YFe2Si3 in P-3m1 by r2SCAN => net spin moment 0.0 μB/atom
Al2Nd3NaO8 in Amm2, #38 by r2SCAN (remark: 4f levels left out) => theoretical band-gap energy 3.5 eV
(10-13) WTiC2 surface in P63/mmc, #194 by r2SCAN => γ_surf 3.1 J/m2
dimanganese boride in P4/nmm, #129 by r2SCAN => mean atomic volume 11 A^3/atom [observed: Mn2B (I4/mcm): volume = 9.29 Å³/atom (diffraction)]
Nb3SrO6 in P63/mcm, #193 by r2SCAN => enthalpy of formation -2.9 eV/atom
(031) GaCo3Ta3Sb2 surface in Imm2, #44, spin polarisation off by r2SCAN => γ_surf 1.8 J/m2
(31-1) Cu5Pt2 surface in C2/m, #12 by RPA, on RPBE's structures => RPA adsorption energy of H -0.50 eV, RPA adsorption energy of CO -1.44 eV, ΔE_H* − ΔE_CO* at the RPA level 0.94 eV
Zr2N2Te in C2/c by r2SCAN => volumetric mass density 5.76 g/cm3, energy above the convex hull of competing phases 15 meV per atom, cohesive energy of the solid 6.28 eV/atom
SrB3O5F in P21, #4 by r2SCAN => enthalpy of formation -3.0 eV/atom
GeP2N4 in Pna21, #33 by r2SCAN+rVV10 => volumetric mass density 3.75 g/cm3, energy above the convex hull of competing phases -57 meV per atom, cohesive energy of the solid 4.78 eV/atom
(-114) Fe6Na5O12 surface in P-1, #2 by r2SCAN+U+rVV10 => work function φ 4.6 eV
(112) AlGa2Ta surface in I4/mmm, #139 by r2SCAN (remark: on (112), next to Ta) => r²SCAN barrier height Eb for dissociative chemisorption of gaseous CH4 0.58 eV, r2SCAN activation energy for dissociation of adsorbed CH4 0.69 eV, ETS for CH4 dissociation in r2SCAN 0.58 eV
Pt12Ba in I4/mmm, #139 by r2SCAN => net spin moment 0.0 μB/atom
SiSe2 in I-42d by r2SCAN+rVV10 => mean atomic volume 26 A^3/atom [observed: SiSe2 (Ibam): volume = 28.25 Å³/atom (diffraction)]
Ba2GaNbO6 in P63/mmc by HSE06 => theoretical band-gap energy 3.4 eV
(001) CuLaGeN surface in P4/nmm, #129 by r2SCAN => r²SCAN adsorption energy E_ads of molecularly adsorbed NH3 -0.67 eV
Be(HCO3)2 in C2/c by r2SCAN => theoretical direct gap Eg^dir 7.08 eV
Ce3La2N6 in C2/m, #12 by r2SCAN => mean atomic volume 19 A^3/atom
ordered RbIrPtGe0.75Si0.25As in P4mm, #99 by r2SCAN => mean atomic volume 23 A^3/atom
Ag23PbHgO32P7 in P1, #1 by r2SCANh => enthalpy of formation -1.1 eV/atom
lithium nickel vanadate in P4122, #91 by r2SCAN+rVV10 => theoretical band-gap energy 2.2 eV
AlCa3NaAs2Se2 in C2/c, #15 by r2SCAN+rVV10 => volumetric mass density 3.63 g/cm3, energy above the convex hull of competing phases 22 meV per atom, cohesive energy of the solid 4.10 eV/atom
Zn2La4O in I4/mmm, #139 by r2SCAN => net spin moment 0.0 μB/atom
H3O5LiS in Pna21, #33 by an optimally tuned hybrid (PBE-based) => theoretical Eg,dir − Eg,fund (OT hybrid functional) 0.00 eV, short-range HFX fraction αSR (tuned) 43.9 %, quadratic spread of the Wannier function used to tune the functional 2.90 Å²
InLi3O3 in R-3c, #167 by HSE06 => theoretical band-gap energy 3.2 eV
Zn15PbSn8Si8As32 in P-4 by r2SCANh => enthalpy of formation -0.2 eV/atom
Pt9Ir3Tm4 in Pm-3m, #221 by r2SCAN => incompressibility 209 GPa
lanthanum zirconate in Fd-3m, #227 by BEEF-vdW => net spin moment 0.0 μB/atom
Er2SrSe4 in Pnma, #62 by r2SCAN+rVV10 => enthalpy of formation -2.3 eV/atom
TiSi6(BH4)4F24 in I222 by r2SCAN+rVV10 => mean atomic volume 13 A^3/atom
Ni2Y2O7 in Fd-3m, #227 by a learned potential, at 300 K with vibrations, on a structure that the potential relaxed and DFT didn't => finite-temperature volume V at 300 K (MLIP, vibrations included) 10.79 A^3/atom
(201) GaNb3Si5 surface in C2, #5 by r2SCAN => γ_surf 1.9 J/m2